| formula | symmetry | case | functional | remark | calculated largest energy gap near the Fermi level [eV] | calculated occupied-unoccupied gap [eV] | experiment |
|---|---|---|---|---|---|---|---|
| MgZn$_{2}$O$_{3}$ | P6$_{3}$mc, #186 | neutral Mg vacancy (V$_{\mathrm{Mg}}$), 36-atom host supercell | BLYP+D3 | - | 1.663 | 0.000 | MgZn2O3 (alloy, P63mc): band gap = 3.99 eV (film, optical transmission) |
| La$_{5}$YO$_{9}$ | Cm, #8 | - | HSEsol | - | 5.295 | 5.295 | - |
| ordered Hf$_{0.5}$Zr$_{0.5}$GeO$_{4}$ | I$\bar{4}$, #82 | Si substitutional on Ge (Si$_{\mathrm{Ge}}$) (site 1 of 2), substituted fraction x = 1/4 | PBE0@PBE | - | 6.694 | 6.694 | - |
| ordered In$_{0.2}$Ga$_{0.2}$Al$_{0.6}$As | R3m, #160 | - | HSEsol | - | 1.039 | 1.039 | - |
| ordered InSb$_{0.5}$As$_{0.5}$ | P$\bar{4}$m2, #115 | - | PBE0 | - | 0.957 | 0.957 | InSb0.5As0.5 (alloy, zinc blende, F-43m): band gap = 0.11 eV (film, 5 K, magneto-infrared transmission) |
| TiGeO$_{4}$ | I4$_{1}$/a, #88 | - | HSE06 | - | 4.327 | 4.327 | - |
| ordered Y$_{2}$Se$_{0.5}$S$_{0.5}$Te$_{2}$ | Imm2, #44 | neutral antisite Se on the Te sublattice (Se$_{\mathrm{Te}}$) (5-fold site), 30-atom host supercell | LDA | doubtful: it relaxed to a cell whose proportions differ from the given one's by over 8% | 0.562 | 0.562 | - |
| La$_{4}$Y$_{2}$O$_{9}$ | P$\bar{1}$, #2 | - | HSE06@PBE | - | 5.707 | 5.707 | - |
| yttrium orthoniobate (YNbO$_{4}$) | P2$_{1}$, #4 | neutral O vacancy (V$_{\mathrm{O}}$) (site 1 of 4), 24-atom host supercell | PBE | - | 2.744 | 0.176 | undoped YNbO4 (C2/c): band gap = 4.1 eV (powder, absorption edge and luminescence excitation) |
| ordered Mg$_{0.25}$Zn$_{0.75}$O | Pm, #6 | - | PBE0@PBE | - | 3.863 | 3.863 | Mg0.25Zn0.75O (alloy, P63mc): band gap = 3.83 eV (film, optical absorption) |
| Ca2BiNbO6 | Amm2 | Ta substituting for Nb, 1 in 4 | HSEsol | - | 4.262 | 4.262 | - |
| Hg$_{3}$Zn$_{3}$Se$_{3}$Te$_{2}$S | P31m, #157 | neutral antisite Hg on the Zn sublattice (Hg$_{\mathrm{Zn}}$), 36-atom host supercell | HSE06 | - | 0.891 | 0.891 | - |
| Ge$_{2}$CO$_{2}$ | I$\bar{4}$m2, #119 | neutral C vacancy (V$_{\mathrm{C}}$), 25-atom host supercell | HSE06@PBE | - | 2.546 | 2.546 | - |
| B3N2P | Cm | C substituting for N (site 1 of 4), 1 in 12 | LDA | - | 0.768 | 0.000 | - |
| In$_{3}$P$_{2}$As | I$\bar{4}$m2, #119 | - | HSE06@PBE | - | 0.922 | 0.922 | - |
| t-zirconium(IV) oxide | - | neutral O vacancy (V$_{\mathrm{O}}$), 24-atom host supercell | LDA | - | 2.844 | 0.861 | undoped ZrO2 (tetragonal, P42/nmc): band gap = 5.8 eV |
| ordered ScIn$_{0.5}$Al$_{0.5}$O$_{3}$ | R3, #146 | Pb substitutional on Al (Pb$_{\mathrm{Al}}$), substituted fraction x = 1/4 | LDA | - | 1.637 | 0.174 | - |
| ordered In$_{0.5}$Al$_{0.5}$P | P$\bar{4}$m2, #115 | - | HSE06 | - | 2.301 | 2.301 | In0.5Al0.5P (zincblende random alloy, F-43m): smallest direct gap = 2.6 eV (film, low-temperature optical absorption) |
| indium(II) sulfide (InS) | - | 2D sheet | HSE06+D3(BJ) | - | 2.878 | 2.878 | - |
| LaTaN$_{2}$O | Fmmm, #69 | - | PBE | - | 0.706 | 0.706 | LaTaN2O (perovskite): optical gap = 2.0 eV (powder, 298 K, diffuse reflectance onset) |
| clausthalite (lead monoselenide) | - | neutral Pb vacancy (V$_{\mathrm{Pb}}$), 32-atom host supercell | rev-vdW-DF2 | - | 0.288 | 0.000 | undoped PbSe (NaCl type, Fm-3m): band gap = 0.26 eV (at L) |
| ordered Mg$_{0.5}$Zn$_{0.5}$O | P3m1, #156 | neutral O vacancy (V$_{\mathrm{O}}$) (site 4 of 6), 36-atom host supercell | PBEsol | - | 0.315 | 0.281 | Mg0.5Zn0.5O (alloy, P63mc): band gap = 4.5 eV (film) |
| ordered Si$_{0.5}$Ge$_{0.5}$ | P3m1, #156 | - | GFN1-xTB (tight binding) | - | 0.215 | 0.215 | Si0.5Ge0.5 (alloy, amorphous): optical gap = 1.45 eV (film, hydrogenated a-Si,Ge:H, about 50 at.% Ge, glow discharge, Tauc plot) |
| MgScGaO$_{4}$ | R3m, #160 | neutral antisite Mg on the Ga sublattice (Mg$_{\mathrm{Ga}}$), 28-atom host supercell | RPBE | - | 3.338 | 0.000 | - |